With PBEsol, we obtain for LiNbO₃ (LN) [P2₁/c] (-2.25% uniaxial strain along [100]) an energy relative to the unstrained cell of 1.082 meV/atom and a uniaxial stress, positive in tension of -1.272 GPa.
Calculations on KLaCrO3 [C2] (+2.4% biaxial strain in the (001) plane) with PBEsol yield a largest spin moment on one atom of 2.504 μB, an energy relative to the unstrained cell of 10.25 meV/atom and a mean in-plane stress, positive in tension of 4.470 GPa.
With LAK, we obtain for LiBSeTe [Pmm2] (on the lattice of LiBSTe) a density of states within about 0.2 eV of the Fermi level of 0.151 states/eV per atom and a mean Fermi velocity of 10.26 10⁵ m/s.
With PBE, we obtain for MgZn₅Sb₄ [P4̄2m] a lattice constant a of 6.367 Å, a lattice constant c of 6.527 Å, a density of 5.261 g/cm³, a mean distance to the nearest neighbour of 2.757 Å, a shortest distance from Zn to its first shell of neighbours of 2.721 Å and a longest distance from Zn to its first shell of neighbours of 2.796 Å.
Calculations on CdGa₂SnO₆ [P3̄m1] with r2SCAN+D3(BJ) yield a volume of 12 Å³ per atom.
With PBE, we obtain for Pb₂ZrHfO₆ [P4/mmm] (remark: doubtful: it includes the strain energy of another functional's geometry) a formation energy of -2.5 eV per atom.
Calculations on ScInN₂ [R3̄m] (+2% biaxial strain in the (10-10) plane) with PBEsol yield a strain normal to the (10-10) plane of -1.153 %.
With PBE+U, we obtain for VWO₅ [Pnma] a volume of 17 Å³ per atom.
Calculations on LiCuHBr [R3m] with PET-MAD-S 1.6 (machine-learned potential) (remark: without LO-TO splitting) yield a highest zone-center phonon of 1757 cm⁻¹.
Calculations on Ta3CN2 [R32] with PBE yield a density of states within about 0.2 eV of the Fermi level of 0.441 states/eV per atom.
Calculations on In₄AsN₃ [Cm] with PBEsol yield a density of states within about 0.2 eV of the Fermi level of 0.115 states/eV per atom.
Calculations on K₃AgCr₂O₈ [P3̄m1] with PBE yield a formation energy of -1.8 eV per atom.
With PET-OMat-S (machine-learned potential), we obtain for V (vanadium) [Im3̄m] a bulk modulus of 166 GPa. As measured, it has a bulk modulus of 156 GPa (polycrystal, 298 K).
With PBEsol, we obtain for Fe6GaSn [P4/mmm] (at 15 GPa) a volume of 12 Å³ per atom.
With revTPSS, we obtain for cubic perovskite strontium ferrate(IV) (no spin) a calculated band gap of 0.0 eV. As measured, SrFeO3 (Pm-3m) has a band gap of 0.0 eV (film, ellipsometry).
Calculations on Co₂Pd [P3̄m1] (+1.5% biaxial strain in the (0001) plane) with PBE yield a magnetic moment of 1.2 μB per atom.